Computed values

Task: estimate the r2SCAN+rVV10 result for Cs2Te (#194).
Answer: calculated minimum direct band gap 2.252 eV
When Cs2Te (Pnma) is measured, the band gap is 3.2 eV (p-type).

Task: estimate the SCAN result for Ge2HfO8Zr (#38) (remark: doubtful).
Answer: hole conductivity effective mass (directional harmonic mean) 1.622 m0

Q: What does DFT (PBEsol) give for Ga3In2P5 (#160) (under 6 GPa pressure) (remark: without LO-TO splitting)?
A: The highest Γ-point phonon frequency is 405 cm^-1.

Task: estimate the DFT (PBE) result for O3SnZn (#161).
Answer: conduction-band effective mass 0.17 m0

Q: What does DFT (PBEsol) give for LaTl2 (P63/mmc)?
A: The V/N is 28.5 A^3/atom.

Q: What does DFT (PBE) give for AlGaIn2O6 (#8)?
A: The conduction-band effective mass is 0.21 m0.

Task: estimate the DFT (PBEsol) result for AuScZn2 (#225).
Answer: density of states N(E) averaged over approximately EF ± 0.2 eV 0.326 states/eV per atom and mean magnitude of the group velocity on the Fermi surface 6.502 10⁵ m/s

Task: estimate the DFT (PBEsol) result for Al2GaInO6 (#8) (biaxially strained by +4.5% in the (100) plane).
Answer: energy relative to the unstrained structure 33.27 meV atom⁻¹ and mean in-plane stress (negative in compression) 10.57 GPa

Task: estimate the DFT (PBE) result for AsGa3NP (#8) (biaxially strained by -2% in the (001) plane).
Answer: density of states N(E) averaged over approximately EF ± 0.2 eV 0.025 states/eV per atom

Q: What does DFT (PBE) give for CdZn2Se3 (P63mc) (on the lattice of CdZn2S3)?
A: The calculated minimum direct band gap is 1.093 eV.

Q: What does MACE-MPA-0 (machine-learned potential) give for antiperovskite CCo3Mg?
A: The E_f is -0.07 eV per atom.

Q: What does PBE0@PBE give for MoO12W3 (#75) ([001] axis strained uniaxially by -1%)?
A: The calculated band gap Eg is 2.91 eV.

Task: estimate the revPBE+D3(BJ) result for Al3AsSb2 (#44).
Answer: conduction-band effective mass 0.36 m0

Task: estimate the HSE06 hybrid DFT result for HfO4Si (#65).
Answer: calculated band gap Eg 3.61 eV
In the lab, HfO4Si (amorphous) shows a band gap of 6.0 eV.

Task: estimate the LAK result for Ge2PbSi7 (#160) (remark: doubtful: it includes the strain energy of another functional's geometry).
Answer: E_f 0.20 eV per atom

Task: estimate the rigid-ion Morse (force field) result for GeO8Zr3 (#115) (remark: doubtful; without LO-TO splitting).
Answer: highest Γ-point phonon frequency 935 cm^-1

Task: estimate the DFT (PBEsol) result for Chevrel-phase Mo6InSe8 (R-3).
Answer: V/N 20.4 A^3/atom

Q: What does PET-OMAD-S (machine-learned potential) give for PbMgCdSn2S5 (I4mm)?
A: The V/N is 22.2 A^3/atom.

Task: estimate the r2SCAN meta-GGA result for AsLi2O12SbSr6 (#148) (biaxially strained by +1.6% in the (11-20) plane) (remark: doubtful).
Answer: hole conductivity effective mass (directional harmonic mean) 2.231 m0

Task: estimate the r2SCAN meta-GGA result for rhombohedral Bi (#166).
Answer: V/N 36.7 A^3/atom
In experiments on it, the volume is 35.38 Å³/atom (diffraction).

Task: estimate the r2SCAN+rVV10 result for beta-SnS (Cmcm) (remark: doubtful: it includes the strain energy of another functional's geometry).
Answer: E_f -0.55 eV per atom
When SnS (Pnma) is measured, the formation enthalpy is -100 kJ/mol, or -0.518 eV/atom (298 K).

Q: What does DFT (PBE) give for Na7AgB4O10 (P1)?
A: The V/N is 12.0 A^3/atom.

Q: What does LAK give for MnNiPdPt (#47) (remark: doubtful: it includes the strain energy of another functional's geometry)?
A: The E_f is -0.33 eV per atom.

Q: What does BLYP give for Ca2MgNiO6 (#123)?
A: The density of states N(E) averaged over approximately EF ± 0.2 eV is 0.790 states/eV per atom and the spin polarization ratio near the Fermi energy is -32.53 %.

Task: estimate the PET-OMat-S (machine-learned potential) result for AuCuSn2 (#58) (biaxially strained by +1.5% in the (100) plane).
Answer: V/N 22.2 A^3/atom

Task: estimate the DFT (PBE) result for Hf2O8SiTi (#35).
Answer: cell parameter a 6.556 angstrom, lattice parameter b 6.612 angstrom, lattice constant c 6.107 angstrom, volumetric mass density 7.037 g/cc, mean nearest-neighbour distance 1.909 angstrom and minimum first-shell distance around Si 1.806 angstrom

Task: estimate the DFT (PBEsol) result for L10 MnPt (biaxially strained by +2% in the (001) plane) (remark: doubtful: the run may have ended in a false, metastable or unconverged electronic or spin state).
Answer: density of states N(E) averaged over approximately EF ± 0.4 eV 0.549 states/eV per atom, highest Gamma-point phonon wavenumber of the calculated cell 232.0 cm^-1, largest local spin magnetic moment μ_spin 3.528 μB, energy relative to the unstrained structure 7.046 meV atom⁻¹ and mean in-plane stress (negative in compression) 4.026 GPa
Measurements on unstrained MnPt (P4/mmm) find an ordered moment of 4.3 μB (for Mn, atomically ordered).

Q: What does MACE-MPA-0 (machine-learned potential) give for N3ScY2 (#164)?
A: The lowest optical-branch frequency at the BZ center (negative for an imaginary mode) is 127.1 cm^-1.

Task: estimate the DFT (PBEsol) result for Cr3O8Sn (#12) (under 3 GPa pressure).
Answer: density of states N(E) averaged over approximately EF ± 0.4 eV 0.307 states/eV per atom, spin polarization ratio near the Fermi energy 98.44 % and largest local spin magnetic moment μ_spin 2.032 μB

Task: estimate the vdW-DF-cx result for La2Ag4TlCd (P4/mmm).
Answer: density of states N(E) averaged over approximately EF ± 0.2 eV 0.698 states/eV per atom

Task: estimate the rev-vdW-DF2 result for BN (#42) (biaxially strained by +2.4% in the (010) plane).
Answer: distance from N to its farthest first-shell neighbor 1.484 angstrom and out-of-plane strain normal to (010) 0.156 %

Task: estimate the DFT (PBE) result for a sheet of InTe (on the lattice of InSe) (remark: without LO-TO splitting).
Answer: highest Γ-point phonon frequency 212 cm^-1